First-principles data

With PBE, we obtain for TlCuSe2 (I-42d) a calculated band gap of 0.00 eV.

In experiments on YbTe (Fm-3m), the zone-centre TO phonon is 98 cm⁻¹ (IR). Calculations on rocksalt ytterbium telluride with LDA yield a TO phonon at Γ of 133 cm⁻¹.

As measured, ZrC (Fm-3m) has a volume of 12.98 Å³/atom (298 K, diffraction). With LDA, we obtain for rocksalt zirconium carbide a volume of 12.5 Å³/atom.

Experimentally, La2O3 (trigonal, P-3m1) has a formation enthalpy of -3.717 eV/atom. Calculations on cubic La2O3 (Ia-3) with PET-OMat (a learned potential that was trained on PBE), at its own relaxed structure and not DFT's yield a formation energy of -3.46 eV/atom.

With rVV10, we obtain for YbAgGe (#189) a formation energy of -0.47 eV/atom.

Calculations on K2EuSiSe5 (#14) with r2SCAN yield a lattice constant a of 11.705 Å, a lattice constant b of 9.889 Å, a lattice constant c of 8.915 Å and a cell angle β of 91.29 degrees.

Experiment gives NaSb (P21/c) a = 6.8, b = 6.34, c = 12.48 Å (experimental cell quoted from Crystal Structures 1, on the paper's own axes). Calculations on NaSb (#14) with rev-vdW-DF2 yield a lattice constant a of 6.761 Å, a lattice constant b of 6.340 Å, a lattice constant c of 12.427 Å and a cell angle β of 117.16 degrees.

Experiment gives BaFeSi4O10 (P4/ncc) a bulk modulus of 62 GPa (gillespite I (tetragonal), single crystal, isothermal, static compression). With r²SCAN+D3, Reuss's bound, as under hydrostatic pressure, we obtain for gillespite (BaFeSi4O10) (remark: D3 may have made this false) a bulk modulus of 86 GPa.

Experimentally, NaClO3 (P213) has an electronic permittivity of 2.26 (square of refractive index, labelled sodium D line). With r²SCAN0, we obtain for NaClO3 (P213) an electronic permittivity of 2.22.

Experimentally, OsSi (P213) has a band gap of 0.34 eV (cubic). Calculations on FeSi-type osmium monosilicide (on the r2SCAN structure) with DD-r²SCANH (remark: without spin–orbit coupling, which may invert its bands) yield a calculated band gap of 0.84 eV.

With r²SCANh, we obtain for cubic silicon pyrophosphate (#205) a calculated least direct gap of 7.77 eV.

When WSe2 (P63/mmc) is measured, the volume is 20.26 Å³/atom (diffraction). Calculations on 2H-WSe2 (P63/mmc) with HSE06+D3 yield a volume of 18.9 Å³/atom.

Measurements on ZrS2 (P-3m1) find a = 3.66, c = 5.825 Å (hexagonal). Calculations on 1T-zirconium disulfide with HSE06 yield a lattice constant a of 3.676 Å and a lattice constant c of 6.551 Å.

Measurements on B6O (R-3m) find a volume of 7.37 Å³/atom (diffraction). Calculations on B6O (R-3m) with revPBE+D3 yield a volume of 7.2 Å³/atom.

As measured, MgTi2O5 (Cmcm) has a volume of 11.37 Å³/atom (diffraction). With LAK, we obtain for karrooite (MgTi2O5) (Cmcm) a volume of 11.5 Å³/atom.

Calculations on thorium oxysulfide (#129) with vdW-DF-cx yield a formation energy of -3.19 eV/atom.

In experiments on CsH (Fm-3m), a = 6.39 Å (rock salt). Calculations on rocksalt cesium hydride with r2SCAN yield a lattice constant a of 6.399 Å.

Calculations on Ce3Al (P63/mmc) with r²SCANh yield a spin moment of Ce of 1.24 μB.

Calculations on MoOCl2 (C2/m) with r²SCAN+D4 yield a volume of 19.2 Å³/atom.

With RPA, we obtain for CsCl-type YCu (on the r2SCAN structure) a cohesive energy of 4.01 eV per atom.

Measurements on K2CrO4 (Pnma) find a static permittivity of 7.3 (293 K). Calculations on tarapacaite (potassium chromate) with r²SCAN+D3 yield a static dielectric constant of 6.7.

In the lab, VN (Fm-3m) shows a = 4.132 Å. Calculations on rocksalt vanadium nitride (#225) with PBE0 yield a lattice constant a of 4.183 Å.

Measurements on TaAl3 (I4/mmm) find a formation enthalpy of -26.1 kcal/mol (298 K). Calculations on D022 tantalum trialuminide with r2SCAN yield a formation energy of -0.37 eV/atom.

Experimentally, Cu2CdSnSe4 (I-42m) has a = 5.826 Å (tetragonal). Calculations on stannite Cu2CdSnSe4 (I-42m) with LDA yield a lattice constant a of 5.736 Å and a lattice constant c of 11.287 Å.